Calculated properties

- Al2In2PSbAs2 [Pm, No. 6]: HSE03+SOC calculated smallest direct gap 0.986 eV
- vacancy-ordered double perovskite Cs2TeCl6: r2SCAN calculated smallest direct gap 3.079 eV
- HfReB2 [Amm2]: PBEsol density of states within about 0.2 eV of the Fermi level 0.425 states/eV per atom, mean Fermi velocity 4.415 10⁵ m/s, shear modulus (Hill average) 166.7 GPa, Young's modulus (Hill average) 417.5 GPa, Drude plasma energy (mean over directions) 4.875 eV, resistivity times mean free path, ρλ (mean over directions) 10.77 10⁻¹⁶ Ω m²
- SnCd2SiP4 [I-4, No. 82], +2.4% (110) biaxial strain: mBEEF volume 24.1 Å³/atom
- Ta4CN3 [Pm, No. 6]: PBEsol calculated band gap 0.00 eV
- GaSb3STe5 [R3m, No. 160]: rVV10 volume 31.0 Å³/atom
- MoWTa2P4 [Pmm2, No. 25]: TM volume 14.9 Å³/atom
- Ca2TeH2 [I4/mmm, No. 139]: PBEsol lowest optical phonon at the zone centre (negative if imaginary) 115.0 cm⁻¹
- CuS [P63mc], -2.4% biaxial strain in the (0001) plane: HSE06 density of states within about 0.4 eV of the Fermi level 0.589 states/eV per atom, mean in-plane stress, positive in tension -1.756 GPa
- SnCoCuAu [P3m1, No. 156], under 10 GPa: vdW-DF3-opt1 volume 15.6 Å³/atom
- BeLiAs [P63mc, No. 186]: PBEsol volume 13.3 Å³/atom; vs measured: BeLiAs (P4/nmm): volume 14.57 Å³/atom (diffraction)
- Li2CdGeSe2S2 [P1]: PBEsol+U hole mass (harmonic mean over directions) 0.597 m_e
- Cs2YLuS4 [P-3m1]: r2SCAN+D3(BJ)-ATM mean electron mass 0.49 m_e
- In5NAs4 [Imm2, No. 44]: r2SCAN volume 25.4 Å³/atom
- Bi2TeO6 [Ccce, No. 68]: PBEsol transverse speed of sound in a polycrystal 2.064 km/s, elastic Debye temperature 285.3 K
- NbN [I41md, No. 109], -1.2% (001) biaxial strain: PBEsol energy relative to the unstrained cell 8.243 meV/atom, mean in-plane stress, positive in tension -10.29 GPa
- GeSn2Se2Te [P3m1, No. 156]: r2SCAN (remark: doubtful) hole mass (harmonic mean over directions) 0.154 m_e
- Hf2B3C [Imm2, No. 44]: PBEsol elastic Debye temperature 631.6 K
- 1T-VS2 [P-3m1], +3.38% shear strain between [11-20] and [0001]: PBEsol+DMFT largest lasting moment of a d shell in the paramagnet 0.452 μB, largest instantaneous moment of a d shell 1.836 μB, mass enhancement of the quasiparticles 1.439
- BaAg2P2 [I4/mmm]: PBEsol density of states within about 0.2 eV of the Fermi level 0.317 states/eV per atom, Drude plasma energy (mean over directions) 2.775 eV, Drude plasma energy (in the basal plane) 2.793 eV, Drude plasma energy (along c) 2.738 eV, resistivity times mean free path, ρλ (mean over directions) 35.85 10⁻¹⁶ Ω m², resistivity times mean free path, ρλ (in the basal plane) 35.84 10⁻¹⁶ Ω m²
- Zn4S2SeTe [Pm, No. 6]: PBEsol (remark: doubtful) static permittivity 10.1
- AlNi [P213, No. 198]: OFR2 energy of formation -0.64 eV/atom; vs measured: AlNi (Pm-3m): formation enthalpy -117 kJ/mol
- TlKI2 [R3m, No. 160], +4.5% strain applied along the [11-20] axis: r2SCAN calculated band gap 3.23 eV
- VMgCaI6 [P312, No. 149]: r2SCAN+D3(BJ)-ATM (remark: doubtful) mean electron mass 3.06 m_e